{"compound": "ScB6As7", "space_group": "R3", "method": "hybrid DFT (HSE06)", "calculated min. direct gap [eV]": 2.526, "mh* (harmonic average over directions) [m0]": 0.358}
{"compound": "AlBN₂", "space_group": "P3m1", "system": "(0001) biaxial strain, ε = +1.5%", "method": "PBE0", "calculated min. direct gap [eV]": 7.122}
{"compound": "In₅PSb₄", "space_group": "I-4", "system": "at 3 gigapascals", "method": "mBEEF", "calculated min. direct gap [eV]": 0.307}
{"compound": "Ta₂O₅ (tantalum(V) oxide)", "space_group": "Cmmm", "system": "relaxed from Cmmm", "method": "DFT (PBEsol)", "calculated min. direct gap [eV]": 2.732, "experiment": "Ta2O5 (Amm2): band gap = 4.0 eV (powder, diffuse reflectance)"}
{"compound": "HgMoO₄ (mercuric molybdate)", "space_group": "P2/c", "method": "DFT (r2SCAN)", "calculated min. direct gap [eV]": 2.208}
{"compound": "CaRuO₄", "space_group": "I4₁/amd", "system": "(001) biaxial strain, ε = -1%", "method": "hybrid DFT (HSE06)", "calculated min. direct gap [eV]": 2.534, "maximum local spin moment [μ_B]": 0.793}
{"compound": "C₂₅H₂₃NS", "space_group": "C2", "method": "DD-r2SCANH", "calculated min. direct gap [eV]": 3.786}
{"compound": "HfTi₇O₁₆", "space_group": "P1", "system": "uniaxial strain ε = +2% along [001]", "method": "GW (G0W0 from r2SCAN)", "calculated min. direct gap [eV]": 3.911}
{"compound": "C₃H₆N₈", "space_group": "P-1", "system": "at 3 gigapascals", "method": "DSH", "calculated min. direct gap [eV]": 6.796}
{"compound": "Zn6Te5Se", "space_group": "I222", "method": "GLLB-SC", "calculated min. direct gap [eV]": 0.838}
{"compound": "Zn₂Cd₃S₃Se₂", "space_group": "Imm2", "method": "HSE12", "calculated min. direct gap [eV]": 2.303}
{"compound": "WMo₃S₆Se₂", "space_group": "Imm2", "system": "at 0.5 gigapascals", "method": "hybrid DFT (HSE06)", "calculated min. direct gap [eV]": 1.500}
{"compound": "Au2ZnSiSe4", "space_group": "Pmn21", "system": "-3% uniaxial strain along [001]", "method": "hybrid DFT (HSE06)", "calculated min. direct gap [eV]": 1.816}
{"compound": "ZnO", "space_group": "P3m1", "system": "+3.6% biaxial strain in the (0001) plane", "method": "hybrid DFT (HSE06)", "calculated min. direct gap [eV]": 2.395, "median optical transition energy E_med [eV]": 9.701, "experiment": "unstrained ZnO (wurtzite, P63mc): band gap = 3.2 eV"}
{"compound": "Rb₂InBiBr₆", "space_group": "Fm-3m", "method": "M06-2X", "calculated min. direct gap [eV]": 3.159, "median optical transition energy E_med [eV]": 6.669}
{"compound": "Ba₂SrHf₃O₉", "space_group": "P4/mmm", "system": "at 3 gigapascals", "method": "HSE06@PBE", "calculated min. direct gap [eV]": 5.661}